Formula & Symmetry & Functional & Volume [Å³/atom] & measured \\
\hline
HfZnF6 & No. 148 & DFT (r2SCAN) & 14 & - \\
V2MoFe & P4/mmm & DFT (r2SCAN) & 14 & - \\
TlGeClF2 & No. 11 & r²SCAN+rVV10 & 22 & - \\
AuPdO2 & No. 194 & DFT (r2SCAN) & 14 & - \\
GaCoFe2 & No. 216 & DFT (r2SCAN) & 12 & GaCoFe2 (Fm-3m): volume = 11.99 Å³/atom (diffraction) \\
C12H12Na2O14Rb2 & P-1 & r²SCAN+rVV10 & 11 & volume = 11.22 Å³/atom (300 K, diffraction) \\
Pt2Fe & No. 63 & DFT (r2SCAN) & 15 & - \\
Mn8Mo3Hf & No. 156 & DFT (r2SCAN) & 14 & - \\
Ni9Sc2La & No. 194 & DFT (r2SCAN) & 14 & - \\
Au2Pd5Mg2 & No. 12 & DFT (r2SCAN) & 16 & - \\
Cu4MgSc3 & No. 166 & DFT (r2SCAN) & 17 & - \\
Tb3NS3 & No. 62 & DFT (r2SCAN) & 21 & - \\
OsCs3N3 & No. 176 & r²SCAN+rVV10 & 29 & - \\
AuRhFe2 & No. 47 & DFT (r2SCAN) & 14 & - \\
Fe6OF11 & No. 1 & r²SCAN+U & 12 & - \\
TcPb2F8 & No. 12 & DFT (r2SCAN) & 16 & - \\